Computed values

Task: estimate the PBEsol result for RbSbCl3F (P1, #1).
Answer: mass density 3.019 g/cm3, nearest-neighbor distance averaged over all atoms 2.468 Å, unit-cell edge length a 4.693 Å, lattice parameter b 5.453 Å, unit cell dimension c 8.299 Å and mean first-shell distance at the Sb site 1.969 Å

Task: estimate the r2SCAN result for HfCoGe2 (P4/nmm, #129) (+4.5% biaxial strain in the (110) plane).
Answer: unit-cell edge length a 3.820 Å, unit cell dimension c 9.169 Å, mass density 9.518 g/cm3, nearest-neighbor distance averaged over all atoms 2.528 Å, shortest center-to-vertex distance in the Ge coordination polyhedron 2.360 Å and longest Ge–X distance (X = first-shell neighbor) 2.948 Å

Q: What does PET-MAD-S 1.6 (machine-learned potential) give for Cu2InBTe2Se2 (P1, #1)?
A: The Hill shear modulus is 28.83 GPa, the Hill Young's modulus E_H is 74.98 GPa, the maximum zone-centre vibrational frequency of the computational cell is 508.3 cm-1, the ΔE_mix vs. I-4 Cu2InBSe4 and I-4 Cu2InBTe4 is 13.87 meV atom⁻¹, the VRH Poisson's ratio is 0.300 and the v_L (polycrystal) is 4.107 km/s.

Q: What does LDA give for CsNaAu2F8 (Imm2, #44)?
A: The theoretical VBM–CBM gap is 2.4 eV.

Q: What does HSEsol give for Sn2Pt2S7Te (Cm, #8) (+1.8% shear strain between [001] and [010])?
A: The theoretical VBM–CBM gap is 1.1 eV.

Task: estimate the r2SCAN result for Na2Cu2ZrSe4 (C2/m, #12).
Answer: formation energy from the elements -1.1 eV per atom

Task: estimate the PET-OMAD-S (machine-learned potential) result for In3AlSbP3 (Pm, #6).
Answer: formation energy from the elements -0.2 eV per atom

Q: What does SOGGA give for Au5Cu (P4/mmm)?
A: The density of states N(E) averaged over approximately E_F ± 0.2 eV is 0.266 states/eV per atom.

Task: estimate the PBEsol result for In2Ga4NP4As (P1, #1) (+1% biaxial strain in the (100) plane).
Answer: elastic strain energy 1.850 meV atom⁻¹ and average of the two in-plane principal stresses (tension taken as positive) 1.444 GPa

Task: estimate the mBEEF result for Li3Ti3Ir3Sn2Si (Imm2).
Answer: theoretical VBM–CBM gap 1.2 eV

Task: estimate the HISS result for FeCu4S4 (I-42m) (+2% uniaxial strain along [001]).
Answer: net magnetic moment μ 0.4 μB per atom

Task: estimate the r2SCAN result for BeZn3S2Se2 (R3m, #160).
Answer: atomic volume 20 Å³ per atom

Q: What does PBEsol give for TiNbSi4 (F222, #22)?
A: The ρ(300 K) is 11 μΩ-cm.

Task: estimate the LDA result for Ti4ZnPd (Cmmm, #65) (remark: doubtful: the average over energy may be far from the value at the Fermi level itself, and can even change the other way).
Answer: density of states N(E) averaged over approximately E_F ± 0.2 eV 0.681 states/eV per atom

Q: What does PBEsol give for Fe6IrRh2Au3 (C2/m)?
A: The ΔE_mix vs. P4/mmm Fe2RhAu and P4/mmm Fe2IrAu is -0.892 meV atom⁻¹, the VRH Poisson's ratio is 0.306, the v_L (polycrystal) is 4.861 km/s, the transverse acoustic velocity v_T in polycrystalline form is 2.571 km/s and the Debye temperature from elastic constants is 359.1 K.

Task: estimate the r2SCAN result for HfSi2GeS8 (Cmm2).
Answer: atomic volume 19 Å³ per atom

Q: What does AK13 give for Y2ScInN4 (Pmmm, #47)?
A: The mean high-frequency relative permittivity is 8.716 and the isotropically averaged refractive index n(λ → ∞) is 2.952.

Task: estimate the LDA result for K2GaH5 (P4/mmm, #123) (remark: without LO-TO splitting).
Answer: top zone-centre optical mode 1483 cm-1

Q: What does PBE0 give for tantalum(V) oxide (Ta2O5) (Pmmn, #59)?
A: The theoretical VBM–CBM gap is 4.5 eV.
When Ta2O5 (phase not stated) is measured, the band gap is 4.0 eV.

Q: What does PBEsol give for Au2HgGeTe4 (I-42m, #121) (+1% uniaxial strain along [100])?
A: The atomic volume is 31 Å³ per atom.

Q: What does LDA give for CsGaBr3 (P-1, #2) (remark: doubtful: it includes the strain energy of another functional's geometry)?
A: The formation energy from the elements is -1.5 eV per atom.

Q: What does PBEsol give for W8Al3C (P422, #89)?
A: The transverse acoustic velocity v_T in polycrystalline form is 2.680 km/s and the Debye temperature from elastic constants is 368.7 K.

Task: estimate the SCAN+rVV10 result for chalcopyrite copper indium ditelluride (-1% uniaxial strain along [100]).
Answer: theoretical VBM–CBM gap 0.2 eV
Experimentally, unstrained CuInTe2 (I-42d) has a band gap of 0.95 eV.

Q: What does MS-B86bl give for Ti4TaCo5 (P4/mmm, #123)?
A: The density of states N(E) averaged over approximately E_F ± 0.2 eV is 0.704 states/eV per atom, the electron spin polarization in an energy window around E_F is 31.48 % and the largest local spin magnetic moment μ_spin is 1.178 Bohr magnetons.

Task: estimate the PET-MAD-S 1.6 (machine-learned potential) result for CsLiHgTe2 (Cmme, #67).
Answer: atomic volume 37 Å³ per atom

Task: estimate the r2SCAN+rVV10 result for BaSrCuO2Se (I4/mmm, #139).
Answer: density of states N(E) averaged over approximately E_F ± 0.4 eV 0.310 states/eV per atom and ΔE_mix vs. P4/mmm Ba2CuO2Se and P4/mmm Sr2CuO2Se 16.76 meV atom⁻¹

Q: What does rVV10 give for 1T-tantalum(IV) selenide (P-3m1, #164) (+0.8% uniaxial strain along [11-20]) (remark: without LO-TO splitting)?
A: The top zone-centre optical mode is 249 cm-1.

Task: estimate the MACE-MPA-0 (machine-learned potential) result for K3NaMoWO8 (P3m1, #156) (-0.5% uniaxial strain along [11-20]) (remark: doubtful: the cells may differ in a second way, such as a distortion that only some of them made, so their differences needn't come from the stated change; without LO-TO splitting).
Answer: top zone-centre optical mode 884 cm-1

Q: What does PBEsol give for Ag2CdVTe4 (I-42m, #121)?
A: The lowest zone-centre optic mode frequency (negative when imaginary) is 30.07 cm-1.

Task: estimate the MGGAC result for hafnium germanate (HfGeO4) (P2_12_12, #18).
Answer: conduction-band effective mass 0.47 m₀

Q: What does SG4 give for Rb2SeBr4 (I4/mmm, #139) (-1% biaxial strain in the (110) plane)?
A: The atomic volume is 38 Å³ per atom.

Q: What does PBEsol give for TiP-type molybdenum monocarbide?
A: The atomic volume is 10 Å³ per atom.